{"compound": "orthorhombic potassium silver vanadium selenide (K2AgVSe4)", "space_group": "Fddd", "method": "DFT (r2SCAN)", "atomic volume [Å^3/atom]": 29.1, "experiment": "volume = 28.67 Å³/atom (diffraction)"}
{"compound": "tetragonal AgZn2BO4", "space_group": "I-42m", "method": "r²SCANh, of the electrons alone, at long wavelengths", "Δn": 0.042, "n": 2.002}
{"compound": "orthorhombic strontium zinc sulfide (Sr2ZnS3)", "space_group": "Pnma", "method": "DFT (PBEsol)", "atomic volume [Å^3/atom]": 22.8}
{"compound": "orthorhombic scandium titanium nitride (Sc3TiN4)", "space_group": "Cmmm", "method": "DFT (r2SCAN)", "smallest eigenvalue of the plasma frequency tensor [eV]": 4.64, "ratio of the second-largest to the largest principal plasma energy": 0.97, "total solar absorptance of a smooth, flat surface [%]": 57, "daylight transmittance at a film thickness of 10 nm [%]": 75, "localized surface plasmon resonance quality factor −ε1/ε2 at 633 nm": 0.00, "633 nm reflectivity [%]": 12}
{"compound": "rhombohedral ordered Mg0.5Cd0.5O", "space_group": "R-3m", "system": "start: r²SCAN", "method": "GW (G0W0 from r²SCAN)", "computed band gap Eg [eV]": 3.41}
{"compound": "tetragonal hafnium germanide (Hf2Ge)", "space_group": "I4/mcm", "method": "DFT (r2SCAN)", "hyperbolic bandwidth [eV]": 0.00, "CIELAB chroma": 1, "L* value": 73, "red–green coordinate a*": 1, "b* component in CIE L*a*b* color space": 1, "smallest eigenvalue of the plasma frequency tensor [eV]": 2.88}
{"compound": "triclinic silver iron molybdenum oxide (AgFe2Mo3O12)", "space_group": "P-1", "method": "r²SCAN+U", "highest magnetic moment on any atom [μ_B]": 4.01, "μ_0M_s [T]": 0.00, "magnetic energy difference ΔE = E_other − EFM (lowest-energy other order) [meV per magnetic atom]": -3, "experiment": "ordered moment = 4.62 μB (triclinic, alpha-NaFe2(MoO4)3 type, for Fe, 5 K, neutron powder diffraction)"}
{"compound": "monoclinic barium palladium sulfide (BaPd2S4)", "space_group": "P21/m", "method": "r²SCAN+rVV10", "density [g/cm3]": 5.16, "formation energy with respect to competing phases [meV/atom]": -19, "energy of cohesion [eV atom⁻¹]": 4.34}